First-principles data

With HSE06@PBE, we obtain for the (001) face of monoclinic ZrO2 (5.2 Å film) a calculated E_gap of 5.8 eV. In experiments on bulk ZrO2 (P21/c), the band gap is 5.5 eV.
With GGA-PBE, we obtain for the (110) face of B2 MgAu (9.2 Å film) an electron work function of 3.7 eV.
Calculations on the (100) surface of ZnSnN2 (space group Pca21) (14.8 Å film) with HSE yield a calculated min. direct gap of 0.744 eV.
Calculations on the (100) face of Mo2AsP (space group No. 31) (5.0 Å film) with r²SCAN yield a density of electronic states g(E) within roughly 0.2 eV on either side of the Fermi level of 0.435 states/eV per atom.
Calculations on a sheet of HfSeS (space group No. 156) (3 layers) with PET-OMAD-S+D3(BJ) (machine-learned potential) yield an energy of cleavage of 0.7 J m⁻².
With MACE-MPA-0 (machine-learned potential), we obtain for K substituting for Sr in SrTl (space group P4/mmm) (under +2.4% of biaxial strain in the (001) plane, 1 in 16) a substitutional energy of 0.9 eV.
Calculations on the (10-10) surface of Al5InN6 (space group P31m) (9.6 Å film) with r²SCAN (remark: doubtful: it includes the strain energy of another functional's geometry) yield a surface energy σ of 2.3 J m⁻².
Calculations on NbS2 (space group P63/mmc) with PET-OMat-S (machine-learned potential) (remark: doubtful: it includes the strain energy of another functional's geometry) yield a ΔHf of -1.0 eV/atom. When NbS2 (phase not stated) is measured, the formation enthalpy is -356 kJ/mol (298.15 K).
With r²SCAN, we obtain for Al at the Si position (next to 3 Hf, 4 Si and 1 Ti) in HfTiSi4 (space group No. 12) (6.25% Al) a density of electronic states g(E) within roughly 0.4 eV on either side of the Fermi level of 0.226 states/eV per atom.
Calculations on P at the Te position in Cd2SeTe (space group No. 160) (under -2.4% of biaxial strain in the (0001) plane ({111} on the underlying cubic axes), 1 in 7) with GGA-PBEsol yield a cell length a of 4.343 Å, a lattice parameter c of 21.89 Å, an avg. dopant–NN distance (4 neighbors) of 2.474 Å and a relative change in volume per atom of -1.071 %.
With PBE+D3, we obtain for a sheet of Bi3SbTe6 (space group No. 6) (2 layers) (remark: doubtful) an ionization energy of 4.9 eV.
Calculations on a sheet of MnFeP2S6 (space group No. 5) (1 layer) with DFT-LDA yield a density of electronic states g(E) within roughly 0.2 eV on either side of the Fermi level of 0.884 states/eV per atom, a spin polarization near the Fermi level of -12.90 % and a maximum local spin moment of 3.821 μB.
With GGA-PBEsol, we obtain for Al at the Si position in a sheet of Si2CO2 (1 in 8) a thickness t measured between outermost atomic centres of 4.034 Å, an avg. dopant–NN distance (4 neighbors) of 1.881 Å and a ΔA_atom/A_atom of -0.343 %.
Calculations on Ga at the In position in rhombohedral In2O3 (25% Ga) with HSE06@PBE yield a calculated largest eigenvalue gap in the neighborhood of the Fermi level of 2.615 eV and a calculated electronic gap between occupied and empty levels of 2.615 eV. When undoped In2O3 (rhombohedral (corundum-type), from the matched diffraction card and hexagonal indexing, R-3c) is measured, the optical gap is 3.08 eV (powder, UV-visible absorption).
Calculations on the (100) face of W2MoSi6 (space group No. 12) (17.8 Å film) with GGA-PBE yield a density of electronic states g(E) within roughly 0.2 eV on either side of the Fermi level of 0.254 states/eV per atom.
Calculations on the (111) face of bcc W (7.3 Å film) with MEAM (force field) yield a surface energy σ of 4.0 J m⁻². In experiments on W (Im-3m), the mean surface energy is 2.8 J/m² (solid-vapor surface).
With rev-vdW-DF2, we obtain for the (001) face of MnP-type PdGe (space group No. 62) (6.3 Å film) an electron work function of 4.5 eV.
With r2SCAN+D3(BJ), we obtain for a sheet of m-GaTe (1 layer) (remark: doubtful: it includes the strain energy of another functional's geometry) an energy of cleavage of 0.3 J m⁻².
With GGA-PBE, we obtain for the (110) face of Fe2CoNi (space group No. 123) (8.2 Å film) a surface energy σ of 1.9 J m⁻².
With r²SCAN, we obtain for Na2PdC2 (space group P-3m1) a cell length a of 4.432 Å, a lattice parameter c of 5.244 Å, a mass per unit volume of 3.285 g cm⁻³, an average nearest-neighbor distance of 1.946 Å and a shortest nearest-neighbor distance of 1.262 Å. In the lab, it shows a = 4.464 Å (powder diffraction).
With GGA-PBEsol, we obtain for HfTi2N3 (space group I4/mmm) a cell length a of 3.060 Å and a lattice parameter c of 12.97 Å.
Calculations on TiVO4 (space group P-421m) with GGA-PBEsol yield a density of electronic states g(E) within roughly 0.4 eV on either side of the Fermi level of 0.393 states/eV per atom, a spin polarization near the Fermi level of 80.71 %, a polycrystalline shear modulus in the Voigt-Reuss-Hill approximation of 103.9 GPa, an isotropic Young's modulus in the Voigt–Reuss–Hill (VRH) scheme of 271.6 GPa, a C11 of 296.8 GPa and a C12 of 213.2 GPa.
Calculations on substitutional Rb in K (space group No. 229) (1 in 32) with GGA-PBE yield a substitutional energy of 0.0 eV.
With GGA-PBEsol, we obtain for a neutral H interstitial in TaSiC2 (space group R3m) (28-atom cell) a density of electronic states g(E) within roughly 0.4 eV on either side of the Fermi level of 0.328 states/eV per atom.